Simulation summary

Mn2CrO5 (P2/c) / HSE06 / theoretical band gap 1.74 eV
Rb2AgCaF6 (P4/mmm) / HSE06 / theoretical band gap 0.00 eV
AlMg2AgS4 (No. 121) / HSE06 / theoretical band gap 3.54 eV
SnScCuS3 (No. 62) / HSE06 / theoretical band gap 2.38 eV
AlPt2Sc2 (No. 15) / r2SCAN / theoretical band gap 0.00 eV
SbO5P (No. 70) / HSE06 / theoretical band gap 4.47 eV
CsPmSnS3 (P21/m) / HSE06 (remark: 4f levels left out) / theoretical band gap 1.75 eV
Cm2O2(CN2) (No. 164) / HSE06 / theoretical band gap 4.57 eV
C4H2ClF6N3O (P-1) / r2SCAN+rVV10 / theoretical band gap 3.47 eV
ScCuSrS3 (No. 63) / HSE06 / theoretical band gap 1.89 eV [observed: band gap = 2.24 eV (powder, diffuse reflectance)]
Sr2InPbP (P21/m) / r2SCAN+rVV10 / theoretical band gap 0.00 eV
NbAlSrO5 (No. 15) / HSE06 / theoretical band gap 4.73 eV
Mo4Co2C (Fd-3m) / r2SCAN / theoretical band gap 0.00 eV
Hf2Li5F13 (No. 12) / HSE06 / theoretical band gap 9.32 eV
K2RbCs3Cl6 (No. 12) / HSE06 / theoretical band gap 6.32 eV
Rh4ScY2Ge3 (No. 115) / r2SCAN / theoretical band gap 0.00 eV